| Crystal | Space group | System | Theory | Result | experiment |
|---|---|---|---|---|---|
| BaLi | Pm-3m | - | PBEsol | mass density 2.926 g/cm³; average nearest-neighbor distance 3.760 Å; unit cell dimension a 4.342 Å; average distance from the Li site to its 8 nearest neighbors 3.760 Å | - |
| zinc-blende AlP | F-43m | ε_[001] = +1%, uniaxial | PBE | calculated bandgap energy 1.60 eV | unstrained AlP (F-43m): band gap 2.45 eV (300 K) |
| CaC2 | I4/mmm | +2.4% biaxial (100) strain at constant perpendicular cell length | PBEsol | calculated min. direct gap 2.210 eV | - |
| Ga2AlN3 | I-4m2 | - | PBEsol | calculated min. direct gap 2.391 eV | Ga2AlN3 (alloy, P63mc): band gap 4.09 eV (film, photoluminescence peak) |
| cristobalite-type BPO4 | - | at 1.5 GPa | PBEsol | volume strain εV -2.729 % | - |
| zinc-blende SiGe | F-43m | - | PBEsol | incompressibility 81 GPa | - |
| NbIn | I41/amd | - | PBEsol | ρλ perpendicular to the c-axis 27.99 10⁻¹⁶ Ω m²; ρ0 × λ (∥ c) 12.80 10⁻¹⁶ Ω m² | - |
| CaAl2C2 | P-3m1 | - | TPSS | CBM effective mass 0.38 m₀ | - |
| YGa2 | P6/mmm | at 1 GPa | r2SCAN+SOC | average DOS within approximately ±0.2 eV of the Fermi level 0.354 states/eV per atom; mean Fermi speed 6.897 10⁵ m/s | - |
| SrCd2Si2 | I4/mmm | - | PBEsol | volume per atom 21.9 Å³ per atom | - |
| NbVN2 | P-6m2 | - | PBE | average DOS within approximately ±0.2 eV of the Fermi level 0.314 states/eV per atom; mean Fermi speed 3.093 10⁵ m/s | - |
| CuAl3 | Cmmm | - | PET-OMAD-S (machine-learned potential) | volume per atom 14.7 Å³ per atom | - |